Simulation summary

WSnS4 (I-4) by DFT (PBE) (remark: doubtful) -> m_e* 0.72 m0
TiNbAl6 (Cmmm), -0.5% uniaxial strain along [100] by DFT (PBE) -> DOS near E_F (about ±0.2 eV) 0.318 states/eV per atom, strain energy E_s 0.330 meV/atom, uniaxial normal stress (compression negative) -1.425 GPa
Al2Zr2O7 (C2/m), at 12 GPa by HSE06@PBE -> calculated bandgap 5.41 eV
InB5P2Sb4 (P3m1) by WC (remark: doubtful: it includes the strain energy of another functional's geometry) -> formation enthalpy 0.25 eV per atom
BaSrTa2O6 (Amm2), +2.4% uniaxial strain along [100] by DFT (PBE) -> strain energy E_s 5.707 meV/atom, uniaxial normal stress (compression negative) 5.818 GPa
FeS, 2D form by r2SCAN meta-GGA -> DOS near E_F (about ±0.2 eV) 0.436 states/eV per atom
WMo2ReS8 (Cm) by r²SCAN+D3(BJ) -> minimum distance from Re to its nearest neighbors 2.362 Å, maximum first-shell Re–neighbour separation r_max 2.402 Å
ZrTiS4 (P-3m1) by DFT-LDA -> polycrystalline shear modulus in the Voigt-Reuss-Hill approximation 35.16 GPa, Young's modulus E in the Hill approximation 84.16 GPa, elastic tensor component C11 148.5 GPa, elastic tensor component C12 30.14 GPa, elastic tensor component C13 10.29 GPa, elastic tensor component C33 61.75 GPa
Na2Hf2O5 (P4/mmm) by DFT-LDA -> calculated bandgap 1.92 eV
PTaO4 (Cmmm), +2% uniaxial strain along [010] by PET-OMAD-S (machine-learned potential) -> strain energy E_s 7.603 meV/atom, uniaxial normal stress (compression negative) 12.63 GPa
Hf3SiO8 (C2/m), +1% biaxial strain in the (010) plane by MACE-MPA-0 (machine-learned potential) -> strain energy E_s 2.334 meV/atom, mean in-plane stress σ_∥ (positive = tensile) 3.235 GPa
WMoS2Te2, 2D form, +4% biaxial strain in its plane by DFT (PBE) -> mean nearest-neighbour (NN) spacing 2.553 Å, separation of the outermost nuclei along the surface normal 3.729 Å, minimum distance from W to its nearest neighbors 2.392 Å, maximum first-shell W–neighbour separation r_max 2.923 Å
InAlN2 (Pna21) by PBE0@PBE -> calculated minimum direct band gap 3.223 eV [observed: Al0.5In0.5N (alloy, wurtzite, P63mc): optical gap = 2.56 eV (film, sputtered on sapphire, degenerate n-type 10^20-10^21 cm-3, Burstein-Moss shifted)]
CsBa2AsCl2 (P-6m2), +0.75% uniaxial strain along [11-20] by DFT (PBE) (remark: doubtful) -> mean clamped-ion dielectric constant 4.708
VO2(R) by DFT (PBEsol) -> magnetic moment per atom 0.33 μ_B/atom
FeCo2Ni4Au (Pmm2) by DFT (PBEsol) -> magnetic moment per atom 1.02 μ_B/atom
ZrRuC (P-62m), -2.4% biaxial strain in the (11-20) plane by DFT (PBE) -> unit cell dimension a 6.252 Å, c-axis length 3.227 Å, crystal density 9.110 g/cm^3, mean nearest-neighbour (NN) spacing 2.339 Å, minimum distance from C to its nearest neighbors 2.179 Å, maximum first-shell C–neighbour separation r_max 2.554 Å
α-MgH2 (P42/mnm) by DFT (PBEsol) -> static relative permittivity 10.8
Ge2InSbTe5 (Cm), +4.5% biaxial strain in the (100) plane by DFT (PBE) -> cell volume per atom 35.5 A^3/atom
Hf2ZrVSi4 (Pmm2) by PET-MAD-S 1.6 (machine-learned potential) -> lowest zone-center optical phonon frequency (negative if imaginary) -40.84 1/cm
half-Heusler ZrCoSb (F-43m) by r2SCAN meta-GGA -> directionally averaged hole effective mass (harmonic mean) 1.193 m0
NiAs-type CrTe (P63/mmc), +1.2% biaxial strain in the (11-20) plane by BLYP -> magnetic moment per atom 1.71 μ_B/atom [observed: unstrained CrTe (P63/mmc): saturation moment per atom = 1.065 μB (10 K, magnetisation against field)]
WVS4 (P-6m2) by LDA (VWN) -> DOS near E_F (about ±0.2 eV) 0.505 states/eV per atom, largest atomic spin magnetic moment 0.003 Bohr magnetons
MoPtS4 (P-6m2), +0.8% uniaxial strain along [11-20] by PBE+D3(BJ) -> DOS near E_F (about ±0.2 eV) 0.536 states/eV per atom, strain energy E_s 0.306 meV/atom, uniaxial normal stress (compression negative) 0.861 GPa
HfZrRe2Si2 (P-62m) by DFT (PBEsol) (remark: doubtful: it includes the strain energy of another functional's geometry) -> formation enthalpy -0.81 eV per atom
AgMoP2Se6 (C2) by rev-vdW-DF2 -> cell volume per atom 23.8 A^3/atom
Ga2SeS (P-6m2), -3.6% biaxial strain in the (0001) plane, other dimensions held by GLLB-SC -> directionally averaged hole effective mass (harmonic mean) 0.437 m0
beta-Cr2N (P-31m), +0.75% biaxial strain in the (0001) plane by PW91 -> DOS near E_F (about ±0.2 eV) 1.019 states/eV per atom
ZrSiC2 (P3m1), P3m1 order with 38% unlike pairs by DFT (PBE) -> total-energy difference E − E(ordered P63mc) -14.27 meV/atom
AgCuAl2 (P-6m2), +2% biaxial strain in the (10-10) plane by DFT (PBEsol) -> DOS near E_F (about ±0.2 eV) 0.255 states/eV per atom, strain energy E_s 7.489 meV/atom, mean in-plane stress σ_∥ (positive = tensile) 3.835 GPa
hexagonal CdSe by PET-OMat-S (machine-learned potential) -> cell volume per atom 29.9 A^3/atom [observed: volume = 28.05 Å³/atom (diffraction)]
HfSiC2 (P-4m2) by LAK -> cell volume per atom 13.3 A^3/atom